Calculated properties

According to PBEsol, MgHgSi2S5O (space group P1) has a density of 4.378 g/cm³, a mean distance to the nearest neighbour of 2.161 Å, a lattice constant a of 5.804 Å, a lattice constant b of 5.828 Å, a lattice constant c of 6.409 Å and a mean distance from O to its 2 nearest neighbours of 1.791 Å.
According to PBEsol, a lead atom occupying an aluminum lattice site in MgZnAl4O8 (space group I-4m2) (1 of 8 replaced) (remark: doubtful) has a net spin moment of the cell of 0.230 μB and a largest spin moment on one atom of 0.060 μB.
At the r²SCAN level, a neutral As-on-Al antisite (site 5 of 6) in Al6PAs5 (space group Pm) (24-atom cell) shows a mean outward shift of the defect site's first shell of neighbours of 0.122 Å and a largest shift of a host atom of 0.146 Å.
According to SevenNet-0 (machine-learned potential), a (110)-oriented surface of RuRhAl2 (space group P4/mmm) (4.2 Å thick) has a surface energy of 2.0 J/m2.
At the LDA level, Te substituting for Cl in Cs2ReCl6 (space group Fm-3m) (1 in 24) (remark: doubtful: it includes the strain energy of another functional's geometry) shows a substitution energy of 2.8 eV.
According to PBE, Ni substituting for Cu in chalcopyrite CuAlS2 (space group I-42d) (1 in 8) has a substitution energy of 0.7 eV.
According to PBE0@PBE, an ultrathin sheet of gamma-GaSe (2 monolayers) has an electron affinity of 3.4 eV. In experiments on GaSe (phase not stated), the electron affinity is 3.35 eV.
At the r²SCAN level, a (001) surface slab of NaHg (ca. 8 Å thick) shows a work function of 2.9 eV.
According to WC, a (100)-oriented surface of ordered PdGe0.5Si0.5 (space group Pmn2_1) (3.5 Å thick) (remark: doubtful: it includes the strain energy of another functional's geometry) has a surface energy of 1.4 J/m2.
At the LDA level, a neutral Mg vacancy in MgSc (space group R-3m) (32-atom cell, Sc-rich) (remark: doubtful: it includes the strain energy of another functional's geometry) shows a defect formation energy of 1.8 eV.
At the PBEsol level, MgGaAlSe4 (space group I-4) shows a lattice constant a of 5.716 Å and a lattice constant c of 10.72 Å.
At the PBE+D3(BJ) level, an ultrathin sheet of brucite MgH2O2 (space group P-3m1) (1-layer slab) shows a cleavage energy of 0.6 J/m2.
According to PBEsol, FePb2TaO6 (space group Fm-3m) has a largest spin moment on one atom of 4.004 μB. In experiments on FePb2TaO6 (alloy, R3m), the ordered moment is 3.08 μB (for Fe, 10 K, neutron powder diffraction).
At the LDA level, D019 Mg3Sn shows a density of states within about 0.2 eV of the Fermi level of 0.461 states/eV per atom.
At the r2SCAN+rVV10 level, a (110)-oriented surface of NiCu2 (space group Fm-3m) (9.4 Å thick) shows a surface energy of 1.7 J/m2.
According to r²SCAN, an arsenic atom occupying a sulfur lattice site in CdMgSSe (space group Pmm2) (1 of 8 replaced) has a net spin moment of the cell of 1 μB and a largest spin moment on one atom of 0.347 μB.